Computed values

| Formula | Space group | Method | Remark | Magnetic moment per atom [Bohr magnetons per atom] | experimental value |
|---|---|---|---|---|---|
| hexagonal Fe$_3$Sn | - | r²SCAN | - | 2.00 | saturation moment per atom = 1.7 μB (single crystal, 2 K, SQUID magnetometry) |
| Sc2ZrAl | I4/mmm | PBE | - | 0.00 | - |
| CeBe$_2$N$_2$ | I4/mmm | r²SCAN | - | 0.00 | - |
| NaMgAlF$_6$ | Imma | r²SCAN | - | 0.00 | - |
| ErRh4B4 | I41/acd | r²SCAN | 4f moments left out | 0.00 | ErRh4B4 (P42/nmc): saturation moment per atom = 0.944 μB (single crystal, saturation magnetization) |
| Li2MgIr | F-43m | r²SCAN | - | 0.00 | - |
| Li$_{11}$Ir$_7$Pt$_4$Ga$_{22}$ | C2/m | BEEF-vdW | - | 0.00 | - |
| CaBeF$_4$ | P6$_2$22 | r²SCAN | - | 0.00 | - |
| Te5O12F6 | P-3 | r2SCAN+rVV10 | - | 0.00 | - |
| Tl$_2$PtSe$_4$ | I4/m | vdW-DF-cx | - | 0.00 | - |
| LaSb$_2$O$_4$Cl | P4/mmm | r²SCAN | - | 0.00 | - |
| NaPa$_9$ | C2/m | r²SCAN | - | 0.00 | - |
| ordered Ga$_{0.6}$Al$_{0.4}$P | Cmc2$_1$ | r²SCAN | - | 0.00 | - |
| antiperovskite La$_3$AlN | Pm-3m | r²SCAN | - | 0.00 | - |
| PrFeSi$_3$ | I4mm | r²SCAN | 4f moments left out | 0.03 | - |
| PrGaO3 | R-3c | PBEsol | 4f moments left out | 0.00 | - |
| ZrNF | P4/nmm | HSE06+D3 | - | 0.00 | - |
| SrAgBi | P6$_3$/mmc | PBEsol | - | 0.00 | - |
| PtSnSb | P2/m | r²SCAN | - | 0.00 | - |
| Tm2BC2 | I4/mmm | r²SCAN | 4f moments left out | 0.00 | - |
| Ga15AlO16(OH)16 | P2 | r²SCAN | - | 0.00 | - |
| BaPt | Pm-3m | PBE | - | 0.00 | - |
| Na$_2$MgS$_2$ | P3m1 | r2SCAN+rVV10 | - | 0.00 | - |
| AlF$_3$ | P6/mmm | r2SCAN+rVV10 | - | 0.00 | - |
| Bi5VO8(AsO4)2 | P2 | r2SCAN+rVV10 | - | 0.00 | - |
| Sr$_9$Ti$_8$GeO$_{27}$ | R-3 | r²SCAN | - | 0.00 | - |
| Lu$_2$ThZrSb$_2$ | P222$_1$ | r2SCAN+rVV10 | - | 0.00 | - |
| Mg$_2$Pt$_2$BiSb | P2$_1$/m | r²SCAN | - | 0.00 | - |
| Cs3PdH5 | P4/mbm | r²SCAN | - | 0.00 | - |
| NaInSi$_2$O$_6$ clinopyroxene | - | r²SCAN | - | 0.00 | - |
| alpha-WB | - | r²SCAN | - | 0.00 | - |
| Zr$_2$Ga$_3$ | Fdd2 | r²SCAN | - | 0.00 | - |